Calculated properties

Crystal, Space group, System, Theory, Remark, Result, measured
rhombohedral germanium(II) telluride, -, -, HSEsol, -, theoretical smallest direct gap 0.649 eV, -
monoclinic Ga₄P₂AsSb, No. 8, -, DFT (PBEsol), -, elastic Debye temperature 342.4 K, -
triclinic sodium manganese(III) oxide, No. 2, -0.5% [001] uniaxial strain, DFT (PBE), -, "largest spin moment on one atom 3.061 μB; energy relative to the unstrained cell 0.125 meV/atom; uniaxial stress, positive in tension -0.745 GPa", "unstrained NaMnO2 (P-1): ordered moment 2.92 μB (for Mn, neutron powder diffraction)"
orthorhombic tantalum niobium carbide Ta₂NbC₃, No. 71, -, PET-OMAD-S (machine-learned potential), -, energy of formation -0.67 eV per atom, -
Bi₂Al₂As₃Br₃, -, freestanding sheet, hybrid DFT (HSE06), -, theoretical band gap 1.55 eV, -
cubic caesium lead chloride, -, +1.6% equibiaxial strain in (111), DFT (PBE), -, volume 38.0 Å³ per atom, unstrained CsPbCl3 (Pm-3m): volume 35.22 Å³/atom (diffraction)
simple cubic Ge, Pm-3m, -, DFT (PBE), -, density of states within about 0.2 eV of the Fermi level 0.483 states/eV per atom; mean Fermi velocity 14.10 10⁵ m/s; shear modulus (Hill average) 23.70 GPa; Young's modulus (Hill average) 63.74 GPa; elastic constant C11 145.6 GPa; elastic constant C12 29.80 GPa, "Ge (Fd-3m): shear modulus 55 GPa (polycrystal, 298 K), Young's modulus 138 GPa"
trigonal tin platinum sulfide SnPt₂S₆, No. 162, +2% equibiaxial strain in (0001), SevenNet-l3i5+D3(BJ) (machine-learned potential), -, "energy relative to the unstrained cell 6.708 meV/atom; mean in-plane stress, positive in tension 2.692 GPa", -
rhombohedral nickelous oxide, No. 166, -1.2% [0001] uniaxial strain, revPBE, "doubtful: the k-points may have missed a band edge, or a crossing of bands", mean electron mass 1.00 electron masses, -
tetragonal hafnium titanium carbide Hf₂TiC₃, No. 139, -, DFT (PBE), -, energy of formation -0.92 eV per atom, -
Hf2Zr2Si3Ge, Pm, -, PET-MAD-S 1.6 (machine-learned potential), -, volume 17.6 Å³ per atom, -
hexagonal Ru₅Pt intermetallic, No. 187, -, PET-OMat-S (machine-learned potential), -, elastic constant C44 110.1 GPa; Poisson's ratio (Hill average) 0.288; longitudinal speed of sound in a polycrystal 5.855 km/s; transverse speed of sound in a polycrystal 3.197 km/s; elastic Debye temperature 439.5 K, -
NbW3Mo2, Amm2, -, rSCAN, -, density of states within about 0.2 eV of the Fermi level 0.425 states/eV per atom, -
Sn₂GeMgO₄, -, freestanding sheet, DFT (PBE), -, hole mass (harmonic mean over directions) 4.476 m_e, -
trigonal InGa₃Se₃S, No. 156, -2% equibiaxial strain in (0001), PBE+D3(BJ), -, lattice constant a 3.712 Å; lattice constant c 16.19 Å; density 5.096 g/cm³; mean distance to the nearest neighbour 2.471 Å; shortest distance from In to its first shell of neighbours 2.596 Å; longest distance from In to its first shell of neighbours 2.613 Å, -
trigonal RuNi intermetallic, No. 164, -, DFT (PBEsol), -, "resistivity times mean free path, ρλ (in the basal plane) 5.606 10⁻¹⁶ Ω m²; resistivity times mean free path, ρλ (along c) 5.186 10⁻¹⁶ Ω m²", -